First-principles data

Tl3NbO4 (Imm2, no. 44) | HSE06 | calculated band-gap energy: 3.37 eV
Nb2Ru3Sn2 (R3m, no. 160) | B3LYP+SOC | average volume per atom: 17.9 Å³/atom
chalcopyrite silver aluminum diselenide (I-42d, no. 122) | HSE06 | calculated band-gap energy: 2.30 eV [measured: band gap 2.7 eV (powder, diffuse reflectance)]
Mg2SnGeAs4 (I-4, no. 82) | HSE06 | calculated band-gap energy: 1.41 eV
LiCdPTe4 (I-4, no. 82) | r²SCAN+rVV10 | calculated band-gap energy: 0.92 eV
BeZn3SeTe3 (Amm2, no. 38) | r²SCAN+D4 | average volume per atom: 25.2 Å³/atom
Zn2Al (P-3m1) | MACE-MPA-0 (machine-learned potential) | average volume per atom: 15.7 Å³/atom
BaPtSn2Si (I4mm, no. 107) | SevenNet-0 (machine-learned potential) | elastic Debye temperature θD: 168.0 K
SnSiO4 (P63, no. 173) | rigid-ion Morse (force field) (remark: doubtful) | compression modulus: 98 GPa
Fe2AlSi (P4/mmm, no. 123), -1.2% equibiaxial strain in (100) | HSE06 | calculated band-gap energy: 0.00 eV
Nb2Sn (Cmmm, no. 65), in the Hf2Sn lattice | GGA-PBEsol | lowest optical-branch frequency at the BZ center (negative for an imaginary mode): 67.12 cm^-1
RuAlCl6 (R-3m, no. 166), -2% uniaxial deformation along [0001] | r²SCAN+rVV10 (remark: not the ground state) | maximum spin magnetic moment on a single atom: 0.747 μ_B | strain-induced change in total energy: 2.561 meV atom⁻¹ | σ_uniaxial (tensile > 0): -1.345 GPa
Cd2Mg2STeSe2 (Amm2, no. 38) | M06-SX (remark: doubtful: it includes the strain energy of another functional's geometry) | ΔE_mix vs. Amm2 Cd2Mg2SSe3 and Amm2 Cd2Mg2STe3: 15.39 meV atom⁻¹
Mn3ZnN antiperovskite | r²SCAN | formation energy: -0.38 eV per atom
Ga2PSb (Pmn21, no. 31) | PET-OMAD-S (machine-learned potential) | orientation-averaged phonon thermal conductivity at 300 K: 15.88 W/(m K) | average lattice thermal conductivity of the isotopically pure crystal at 300 K: 16.23 W/(m K)
MgZrIrGa (F-43m) | r²SCAN | mass per unit volume: 9.558 g cm⁻³ | nearest-neighbor distance averaged over all atoms: 2.772 Å | unit-cell parameter a: 6.401 Å | average distance from the Ga site to its 8 nearest neighbors: 2.772 Å
Zn5Se3STe (Cm, no. 8) | Stillinger-Weber (force field) | Hill-averaged shear modulus GH: 32.13 GPa | E_VRH: 84.39 GPa | maximum zone-centre phonon frequency ω_max of the modelled cell: 427.5 cm^-1 | ΔE_mix vs. Imm2 Zn5Se4Te and Imm2 Zn5S4Te: 2.636 meV atom⁻¹ | Poisson's ratio (Hill): 0.313 | longitudinal sound velocity vl (polycrystalline): 4.796 km s⁻¹
Pr2Co3CuB4 (C222, no. 21) | r²SCAN+SOC | electronic DOS in a window of about ±0.2 eV centered on the Fermi energy: 0.554 states/eV per atom | maximum spin magnetic moment on a single atom: 1.902 μ_B | highest atom-resolved orbital moment mL in absolute value: 0.427 μ_B
ZrNi2Ag3 (P6/mmm, no. 191), in the ZrNi2Zn3 lattice | r²SCAN | lowest optical-branch frequency at the BZ center (negative for an imaginary mode): -116.7 cm^-1
Au2HgSiS2Se2 (Fmm2, no. 42), in the Ag2HgSiS2Se2 lattice | r²SCAN | nearest-neighbor distance averaged over all atoms: 2.323 Å | average distance from the Au site to its 4 nearest neighbors: 2.581 Å
Ti2RhNi (P4/mmm, no. 123) | r²SCAN | formation energy: -0.57 eV per atom
TiCr5 (C2/m, no. 12) | GGA-PBEsol | average volume per atom: 11.8 Å³/atom
BaLa2Se4 (Fd-3m, no. 227) | r²SCAN (remark: without LO-TO splitting) | highest Γ-point phonon frequency: 178 cm^-1
KMgBiCl6 (P312, no. 149) | r²SCAN (remark: doubtful) | directional harmonic mean hole mass ⟨1/mh*⟩⁻¹: 7.316 m_e
CuTl3P2Te2 (P-4m2), on the lattice of CuIn3P2Te2 | PET-OMat-S+D3(BJ) (machine-learned potential) (remark: without LO-TO splitting) | highest Γ-point phonon frequency: 294 cm^-1
Sn3As2SeS5 (P1), -0.5% biaxial strain in the (010) plane | GGA-PBEsol | lowest optical-branch frequency at the BZ center (negative for an imaginary mode): 37.43 cm^-1
RuCoPbO6 (P312, no. 149), external pressure of 4 GPa | GGA-PBEsol | magnetic moment per atom: 0.11 μB/atom
RbLiZnSe2 (I-4m2) | PET-OMAD-S+D3(BJ) (machine-learned potential) | compression modulus: 34 GPa
SrCuGe (P63/mmc), +0.8% biaxial strain in the (11-20) plane | GGA-PBEsol | electronic DOS in a window of about ±0.2 eV centered on the Fermi energy: 0.775 states/eV per atom | strain-induced change in total energy: 0.699 meV atom⁻¹ | mean in-plane stress σ∥ (positive = tensile): 0.703 GPa
Ba2FeInO6 (Fm-3m) | GGA-PBEsol (remark: not the ground state) | elastic stiffness constant C44: 82.50 GPa | Poisson's ratio (Hill): 0.266 | longitudinal sound velocity vl (polycrystalline): 6.093 km s⁻¹ | speed of sound (shear waves, polycrystal): 3.441 km s⁻¹ | elastic Debye temperature θD: 485.8 K
GeSi2N4 (Fd-3m), at 2.5 GPa | HSE06+BSE | index of refraction at 589 nm (excitons included): 2.325
Na2Cu2SnTe4 (C2/m, no. 12) | HSE06 | electronic DOS in a window of about ±0.2 eV centered on the Fermi energy: 0.236 states/eV per atom